First-principles data

formula	symmetry	system	observed	theory	remark	volume [Å3/atom]
Ni2W	Cmcm	-1% (001) biaxial strain	-	MACE-MPA-0 (machine-learned potential)	-	12.4
ZrMgNa2SeS3	P1	-	-	r²SCAN	-	20.8
Cs2NaSbO4	I-4	-	-	HSE06	-	22.1
ScPtAu2	P4/mmm	-	-	HSE06	-	17.2
Al3N2As	I-4m2	-	-	r²SCAN-L	-	13.6
iron monoarsenide (FeAs)	I4_1md	-	FeAs (Pnma): volume 13.81 Å³/atom (diffraction)	MS1	-	13.8
CsCuGeF6	P312	-	-	HSE06	-	18.9
CuLu2O4	I4/mmm	-	-	r²SCAN-L	-	11.9
Al2PtEu	Cmcm	-	-	HSE06	-	21.6
BeCu2PbSe4	Aem2	-	-	MACE-MPA-0 (machine-learned potential)	-	22.9
cesium tetrafluoromanganate(II) (Cs2MnF4)	I4/mmm	-	-	HSE06	not the ground state	20.2
PdNiSi	P4/nmm	-	-	PBEsol	-	13.6
NiZr4Ge	P4/mcc	under an applied pressure of 6 GPa	-	PBEsol	-	17.9
InMnGaCl6	P312	spins alternating (10-10) planes	-	PBEsol	-	26.5
HgZnSe2	Cm	-	-	PBEsol	doubtful: it relaxed to a cell whose proportions differ from the given one's by over 8%	25.6
dimanganese boride (Mn2B)	I4/mcm	+1.5% (001) biaxial strain	unstrained Mn2B (I4/mcm): volume 9.29 Å³/atom (diffraction)	vdW-DF2	-	9.3
In2B3N5	I-4m2	-	-	r²SCAN	-	9.1
CuGdGe	P6_3/mmc	-	-	PET-OMat-S (machine-learned potential)	-	19.7
disilicon hexaiodide (SiI3)	R-3	-	volume 40.90 Å³/atom (173 K, diffraction)	HSE06+D3	doubtful: two programs disagree under rev-vdW-DF2	45.4
rock-salt zinc monoxide	-	under uniaxial strain of -0.5% in the [111] direction	unstrained ZnO (P63mc): volume 11.90 Å³/atom (293 K, diffraction)	rigid-ion Morse (force field)	-	9.0
ordered Mg0.8Hg0.2Se	R-3m	-	-	PET-MAD-S 1.6 (machine-learned potential)	-	21.3
ZnSbAs	P3m1	-	-	PBEsol	-	21.0
Co3Fe3Mn2Hf4	R-3m	-	-	PBEsol	-	13.4
Al3AuSc2	P3m1	-	-	PET-MAD-S 1.6 (machine-learned potential)	-	18.5